First-principles data

At the r2SCAN level, Hf2(CN2)F6 (P4/mbm) (remark: without LO-TO splitting) shows a highest-frequency Γ mode without LO–TO splitting of 2252 cm⁻¹.
At the PBEsol level, monoclinic LiGaTi2O6 (C2/m) (remark: without LO-TO splitting) shows a highest-frequency Γ mode without LO–TO splitting of 705 cm⁻¹.
At the r2SCANh level, monoclinic Sc2WO6 (P2/c) (remark: without LO-TO splitting) shows a highest-frequency Γ mode without LO–TO splitting of 877 cm⁻¹.
At the r2SCAN+rVV10 level, tetragonal TaV3O10 (P4/n) (remark: without LO-TO splitting) shows a highest-frequency Γ mode without LO–TO splitting of 1040 cm⁻¹.
In the lab, AgBr (Fm-3m) shows a highest zone-centre phonon of 79 cm⁻¹ (290 K, far-infrared reflection). According to r2SCAN, wurtzite AgBr (remark: without LO-TO splitting) has a highest-frequency Γ mode without LO–TO splitting of 138 cm⁻¹.
At the HSE06 level, triclinic NbSb3O7 (P-1) (remark: without LO-TO splitting) shows a highest-frequency Γ mode without LO–TO splitting of 876 cm⁻¹.
At the r2SCANh level, orthorhombic Na3AgAu2Se3 (Pnma) (remark: without LO-TO splitting) shows a highest-frequency Γ mode without LO–TO splitting of 244 cm⁻¹.
At the r2SCAN+U level, triclinic WO3 (P-1) (remark: without LO-TO splitting) shows a highest-frequency Γ mode without LO–TO splitting of 1074 cm⁻¹.
At the r2SCANh level, orthorhombic Ti3GeO8 (Cmmm) (remark: without LO-TO splitting) shows a highest-frequency Γ mode without LO–TO splitting of 836 cm⁻¹.
According to r2SCAN0, rhombohedral Cd2SiO4 (R-3) (remark: without LO-TO splitting) has a highest-frequency Γ mode without LO–TO splitting of 995 cm⁻¹.
According to r2SCAN, orthorhombic Ca2Ga2O5 (Ima2) (remark: without LO-TO splitting) has a highest-frequency Γ mode without LO–TO splitting of 754 cm⁻¹.
According to r2SCAN, rhombohedral SrS2O6 (R-3) (remark: without LO-TO splitting) has a highest-frequency Γ mode without LO–TO splitting of 1230 cm⁻¹.
Measurements on GaP (F-43m) find a highest zone-centre phonon of 367.3 cm⁻¹ (zinc blende, 300 K, Raman scattering). According to r2SCANh, zinc-blende GaP (remark: without LO-TO splitting) has a highest-frequency Γ mode without LO–TO splitting of 364 cm⁻¹.
According to r2SCANh, LaAgTi2O6 (R3) (remark: without LO-TO splitting) has a highest-frequency Γ mode without LO–TO splitting of 836 cm⁻¹.
According to HSE06, monoclinic Cu2Ti3Nb2O12 (P2_1/c) (remark: without LO-TO splitting) has a highest-frequency Γ mode without LO–TO splitting of 944 cm⁻¹.
At the HSE06 level, LiCuTiO3 (R3c) (remark: without LO-TO splitting) shows a highest-frequency Γ mode without LO–TO splitting of 762 cm⁻¹.
According to r2SCAN, rhombohedral SrAl2O(BO3)2 (R-3c) (remark: without LO-TO splitting) has a highest-frequency Γ mode without LO–TO splitting of 1287 cm⁻¹.
At the r2SCAN+D4 level, Hf3TeSe5 (P31m) (remark: without LO-TO splitting) shows a highest-frequency Γ mode without LO–TO splitting of 215 cm⁻¹.
At the r2SCAN level, monoclinic Ba2InUS6 (P2_1/c) (remark: without LO-TO splitting) shows a highest-frequency Γ mode without LO–TO splitting of 341 cm⁻¹.
According to r2SCAN+rVV10, trigonal ZnIn6SiAs2Se9 (P3m1) (remark: without LO-TO splitting) has a highest-frequency Γ mode without LO–TO splitting of 434 cm⁻¹.
According to r2SCAN+U, monoclinic Cu2Ge3O8 (C2/m) (remark: without LO-TO splitting) has a highest-frequency Γ mode without LO–TO splitting of 743 cm⁻¹.
At the r2SCAN level, rhombohedral KNa2AlF6 (R3) (remark: without LO-TO splitting) shows a highest-frequency Γ mode without LO–TO splitting of 588 cm⁻¹.
At the r2SCANh level, rhombohedral Mg4Si3As6Te (R3) (remark: without LO-TO splitting) shows a highest-frequency Γ mode without LO–TO splitting of 399 cm⁻¹.
Measurements on Gd2O3 (Ia-3) find a highest zone-centre phonon of 569 cm⁻¹ (powder, Raman). At the r2SCAN level, Gd2O3 (C2/m) (remark: without LO-TO splitting) shows a highest-frequency Γ mode without LO–TO splitting of 602 cm⁻¹.